Computed values

rhombohedral Pb₃CdS₂Se₂ (space group R3m, no. 160) / evGW0@r2SCAN / calculated Eg^dir 0.991 eV
tetragonal Ti₃Cu₄ (space group I4/mmm, no. 139), +2.4% biaxial (001) strain at constant perpendicular cell length / r2SCAN meta-GGA / nearest-neighbor distance averaged over all atoms 2.624 Å / minimum distance from Ti to its nearest neighbors 2.651 Å / largest Ti–ligand distance in the first coordination shell 3.191 Å
CrPt4Zn (space group P4/mmm) / r2SCAN meta-GGA (remark: not the ground state; doubtful: it includes the strain energy of another functional's geometry) / heat of formation -0.3 eV per atom
tetragonal Sr₄CaHg (space group P4/mmm, no. 123) / DFT (PBEsol) / lowest optical phonon frequency at Γ (imaginary shown as negative) 33.63 cm⁻¹
tetragonal MnFePd₂ (space group I4/mmm, no. 139) / SevenNet-l3i5 (machine-learned potential) (remark: not the ground state) / V/N 15 Å³/atom
monoclinic strontium orthovanadate (space group C2, no. 5), -1.6% biaxial strain parallel to (001) / DFT (PBEsol) / lattice parameter a 9.525 Å / cell length b 5.487 Å / unit-cell edge length c 7.461 Å / mass density 4.637 g/cm³ / nearest-neighbor distance averaged over all atoms 1.883 Å / minimum distance from V to its nearest neighbors 1.703 Å
C5H6O2 (space group P21/c), at 3 GPa / PET-OMAD-S+D3(BJ) (machine-learned potential) / V/N 7 Å³/atom [experiment: C5H6O2 (P21/c) at ambient pressure: volume = 9.14 Å³/atom (163 K, diffraction)]
MgCdS2 (space group P3m1) / DFT (PBEsol) / calculated band-gap energy 1.9 eV